Simulation summary

compound; space group; case; method; remark; result; measured
Al3AsSb2; P3m1; -; DFT (LDA); -; "reciprocal of the direction-averaged inverse hole effective mass 0.199 m_e; VRH shear modulus G 34.69 GPa; E_Hill 87.40 GPa; single-crystal elastic constant C11 112.0 GPa; single-crystal elastic constant C12 37.06 GPa"; -
LuAlTa2Se8; Cm; -; DFT-PBE; -; reciprocal of the direction-averaged inverse hole effective mass 0.534 m_e; -
orthorhombic CsPbBr₃; -; +1% uniaxial strain along [100]; DFT-PBE; -; reciprocal of the direction-averaged inverse hole effective mass 1.592 m_e; unstrained CsPbBr3 (Pnma): hole mass 0.26 m_e (angle-resolved photoelectron spectroscopy)
monoclinic GeSi₂N₄; Cc; +2% biaxial strain in the (001) plane, other dimensions held; GFN1-xTB (tight binding); doubtful; reciprocal of the direction-averaged inverse hole effective mass 2.371 m_e; -